crystal	space group	functional	result	experiment
SrNiP	P213	DFT (r2SCAN)	optical absorption per unit volume of a small spherical particle in water between 400 and 700 nm 22 μm²/μm³; optical absorption per unit volume of a small spherical particle in water between 700 and 1350 nm 7.5 μm²/μm³	-
3R-tantalum carbosulfide	R-3m	r2SCAN+rVV10	rigidity modulus 48.3 GPa; elastic modulus (E) 120 GPa; Poisson ratio (ν) 0.24; calculated density 9.12 g/cm³; bulk modulus −V(∂P/∂V) 54.8 GPa; Ranganathan–Ostoja-Starzewski anisotropy index 7.3	-
GaAl	P-1	DFT (r2SCAN)	real part of the dielectric function at 633 nm -65; ε″(633 nm) 22	-
KBaPdF6	Cm	hybrid DFT (HSE06)	calculated E_gap 2.90 eV	-
K2ZrAs2	Ibam	r2SCAN+rVV10	heat of formation -0.84 eV/atom	-
CuNi4InSe8	F-43m	DFT (r2SCAN)	volume per atom 19.9 Å3/atom	-
Ta4AlC2	Cmcm	DFT (r2SCAN)	volume per atom 13.8 Å3/atom	-
Sc2RhPt	Fm-3m	DFT (r2SCAN)	avg. Bader charge (Sc) 1.63 e; avg. Bader charge (Rh) -1.38 e; avg. Bader charge (Pt) -1.89 e	-
CaCu(CO3)2	P-1	r2SCAN+U	heat of formation -1.89 eV/atom	-
Mg3In12Bi	P4/mmm	DFT (r2SCAN)	In–Bi nearest-neighbor distance 3.22 angstrom; In–In nearest-neighbor distance 3.22 angstrom; Mg–In nearest-neighbor distance 3.22 angstrom	-
Sr2Fe(CO3)F5	P21/c	r2SCAN+U	number of 2p electrons per fluorine atom in filled states 5.7; centroid of the occupied F 2p PDOS (E_VBM = 0) -3.34 eV	-
Ni8Sn2Sb	Immm	DFT (r2SCAN)	heat of formation -0.09 eV/atom	-
Mg2Pd2Si3	C2/m	DFT (r2SCAN)	orbital-resolved DOS at E_F for Pd 4d (eV⁻¹ per Pd atom) 0.17; orbital-resolved DOS at E_F for Si 3p (eV⁻¹ per Si atom) 0.33	-
C10H8Cl2N2S2Si	P-1	r2SCAN+rVV10	number of 2p electrons per carbon atom in filled states 2.7; centroid of the occupied C 2p PDOS (E_VBM = 0) -5.26 eV; number of 3p electrons per sulfur atom in filled states 4.2; centroid of the occupied S 3p PDOS (E_VBM = 0) -2.30 eV; number of 3p electrons per chlorine atom in filled states 5.5; centroid of the occupied Cl 3p PDOS (E_VBM = 0) -2.34 eV	-
GaGeV8S16	P-4m2	DFT (r2SCAN)	volume per atom 17.8 Å3/atom	-
LiC6	P6/mmm	DFT (r2SCAN)	volume per atom 8.4 Å3/atom	-
GdBiO3	R-3	hybrid DFT (HSE06)	calculated E_gap 3.89 eV	GdBiO3 (fluorite-type cubic, Fm-3m): band gap 2.25 eV (powder, UV-Vis diffuse reflectance)
C4H8N2O	P21/c	r2SCAN+rVV10	Pugh's ductility index (B/G) 2.12; v_l 4.22 km s⁻¹; shear-wave speed c_s 2.27 km s⁻¹; average sound velocity 2.54 km s⁻¹; Debye temperature T_D 383 K; glass limit of κ_lat 1.3 W/(m K)	-
SrPbSiS4	P21/m	r2SCAN+rVV10	calculated density 4.45 g/cm³	-
SrCa2GaN	P4/mmm	r2SCAN+rVV10	net magnetization 0.00 Bohr magnetons per atom	-
iron digermanide	Fm-3m	DFT (r2SCAN)	real part of the dielectric function at 633 nm 0.19; ε″(633 nm) 27	-
C9H8MnO6	P21	hybrid DFT (HSE06)	calculated direct gap E_g^dir 3.91 eV	-
Y5Sc4Mg	P2/m	DFT (r2SCAN)	volume per atom 29.0 Å3/atom	-
Ba2H3Br	P-3m1	DFT (r2SCAN)	m*_DOS (electrons) 1.3 m_e; effective conduction band density of states (300 K) 3.7e+19 cm⁻³; energy separation to the next conduction band 0.82 eV; hole effective mass m_h* 0.49 m_e; density of states effective mass of holes 1.0 m_e; valence band effective density of states N_v at 300 K 2.5e+19 cm⁻³	-
AgCoInF6	P-31c	r2SCAN+U shifted to the HSE06 gap	n(E ⊥ c) at 589 nm 1.56; refractive index n_c at 589 nm 1.53	-
Nb3PdCu	I4mm	DFT (r2SCAN)	elastic modulus c11 255 GPa; elastic modulus c12 157 GPa; elastic modulus c13 133 GPa; elastic modulus c33 294 GPa; elastic modulus c44 63.1 GPa; elastic modulus c66 79.5 GPa	-
scandium carbodiimide	C2/m	DFT (r2SCAN)	effective mass of electrons 0.89 m_e	-
Li2CdCrCl6	P1	r2SCAN+U shifted to the HSE06 gap	direct-transition absorption onset at α = 1 × 10⁴ cm⁻¹ 3.26 eV; calculated E_onset − E_g 0.06 eV; direct-transition absorption onset at α = 10 × 10⁴ cm⁻¹ 4.77 eV; α_dir(589 nm) 0.00 per μm; ideal solar conversion efficiency of a 0.5 micron thick PV cell without phonon-assisted absorption 1.0 %	-
YbFe2Al10	Cmcm	DFT (r2SCAN)	net magnetization 0.00 Bohr magnetons per atom	-
lithium dihydrogen arsenate	Pna21	DFT (r2SCAN)	elastic modulus c11 43.6 GPa; elastic modulus c12 25.9 GPa; elastic modulus c13 28.1 GPa; elastic modulus c22 59.9 GPa; elastic modulus c23 26.0 GPa; elastic modulus c33 61.5 GPa	-
LaIn3	P63/mmc	DFT (r2SCAN)	volume per atom 27.0 Å3/atom	-
MgAu5Te	P4/mmm	DFT (r2SCAN)	DOS at E_F with SOC 0.40 per eV per atom	-